First-principles data

Cu₃PS₄ in Pmc2₁, no. 26 by PET-OMAD-S (machine-learned potential) → volume 17.3 Å³/atom; vs expt.: Cu3PS4 (Pmn21): volume 17.52 Å³/atom (diffraction)
ordered In₀.₇₅Ga₀.₂₅P in P-43m, no. 215, -3% uniaxial strain parallel to [110] by MACE-MPA-0+D3(BJ) (machine-learned potential) → lowest optical phonon at the zone centre (negative if imaginary) 62.50 cm⁻¹
LiAgCl₂ in Pmn2₁, no. 31 by DFT-PBEsol → volume 22.6 Å³/atom
Al3Fe in Pm-3m by DFT-PBE (remark: doubtful) → bulk modulus 130 GPa
ordered Hf₀.₂₅Zr₀.₇₅Si in Pmm2, no. 25, same cell size and shape as HfTi₃Si₄ by DFT-r2SCAN → density of states within about 0.2 eV of the Fermi level 0.387 states/eV per atom
Cs₂ZrF₆ in P-3m1, no. 164 by GLLB-SC (remark: doubtful) → hole mass (harmonic mean over directions) 2.165 m_e
Mo₂PtAg in Pmm2, no. 25, -3.6% uniaxial strain parallel to [010] by EAM (force field) → volume 16.5 Å³/atom
ReWS2Se2 in P3m1 by r2SCAN+rVV10 → density of states within about 0.2 eV of the Fermi level 0.594 states/eV per atom
Ag₃In in P-3m1, no. 164, +1.2% (0001) biaxial strain by LAK → density of states within about 0.2 eV of the Fermi level 0.291 states/eV per atom, mean Fermi velocity 11.72 10⁵ m/s, energy relative to the unstrained cell 1.071 meV/atom, mean in-plane stress, positive in tension 0.953 GPa
Ru₃Ir in Pmm2, no. 25, -1.5% (010) biaxial strain by rev-vdW-DF2 → computed band gap 0.00 eV
NbRuCoAl in P4mm, no. 99 by DFT-PBEsol (remark: without LO-TO splitting) → highest zone-center phonon frequency 381 cm-1
Li₂IrFeO₄ in R-3m, no. 166, P = 1.5 GPa by DFT-PBEsol → net magnetic moment 0.59 μB/atom
ordered Si₀.₅Ge₀.₅ in P3m1, no. 156 by GFN1-xTB (tight binding) (remark: without LO-TO splitting) → highest zone-center phonon frequency 433 cm-1; vs expt.: Si0.5Ge0.5 (diamond-type random alloy, Fd-3m): highest zone-centre phonon 490 cm⁻¹ (film, 300 K, Raman scattering)
NaSc2AgO4 in C2/m by SevenNet-0 (machine-learned potential) → shear modulus (Hill average) 37.47 GPa, Young's modulus (Hill average) 99.85 GPa
alpha-GeTe in R3m, no. 160, +0.8% (11-20) biaxial strain by HSE06@PBE → computed band gap 0.60 eV; vs expt.: unstrained GeTe (R3m): optical gap 0.8 eV (crystalline, approximate absorption edge, probably Burstein-shifted above the true gap)
ordered InP₀.₄Sb₀.₆ in Imm2, no. 44 by PET-MAD-S 1.6 (machine-learned potential) → volume 30.9 Å³/atom